Computed values

TaCoCuAl (F-43m) was studied in DFT-LDA, where its average volume per atom equals 12.7 Å^3/atom.

Within PET-OMat-S (machine-learned potential), Sc₃IrGa₂Al₃ (P6̄2m) is found to have an average volume per atom of 17.8 Å^3/atom.

NbSn3S2Se6 (P3m1) was studied in DFT-LDA (remark: doubtful: it relaxed to a cell whose proportions differ from the given one's by over 8%), where its average volume per atom equals 22.0 Å^3/atom.

Within HISS, C40 vanadium disilicide is found to have an average volume per atom of 12.1 Å^3/atom. In experiments on it, the volume is 12.82 Å³/atom (diffraction).

Li3As (Pm-3n) was studied in r2SCAN meta-GGA, where its average volume per atom equals 14.6 Å^3/atom. Experiment gives Li3As (P63/mmc) a volume of 16.27 Å³/atom (diffraction).

VSn₃O₈ (Immm) was studied in HSE06 hybrid DFT, where its average volume per atom equals 11.4 Å^3/atom.

Within DFT-LDA, YCuMnGe₂ (I4̄m2) is found to have an average volume per atom of 16.1 Å^3/atom.

Within HSE06 hybrid DFT, Ti₆VMoC₄ (R3m) is found to have an average volume per atom of 12.5 Å^3/atom.

Nb4InAlC2 (P-6m2) was studied in SCAN, where its average volume per atom equals 15.0 Å^3/atom.

Sr₂RuAlO₆ (Fm3̄m) (+1.5% (001) biaxial strain) was studied in MACE-MPA-0 (machine-learned potential) (remark: not the ground state), where its average volume per atom equals 12.0 Å^3/atom.

Within vdW-DF-cx, AgCuAl₄ (P4/mcc) is found to have an average volume per atom of 16.3 Å^3/atom.

Within PET-OMAD-S (machine-learned potential), Ba₃CaS₄ (Cmmm) is found to have an average volume per atom of 29.6 Å^3/atom.

Within MS1, HfTaAl₂ (Cmmm) is found to have an average volume per atom of 17.4 Å^3/atom.

tetragonal zirconium dioxide (P = 20 GPa) was studied in PET-OMAD-S (machine-learned potential), where its average volume per atom equals 10.1 Å^3/atom. Experiment gives ZrO2 (P42/nmc) at ambient pressure a volume of 11.13 Å³/atom (diffraction).

Within r2SCAN meta-GGA, Cr3Si-type Nb₃Sb (P = 4 GPa) is found to have an average volume per atom of 18.0 Å^3/atom. In experiments on Nb3Sb (Pm-3n) at ambient pressure, the volume is 18.24 Å³/atom (diffraction).

cobalt antimony sulfide (Pca2₁) was studied in DFT (PBEsol), where its average volume per atom equals 16.0 Å^3/atom. In experiments on CoSbS (Pmn21), the volume is 17.15 Å³/atom (diffraction).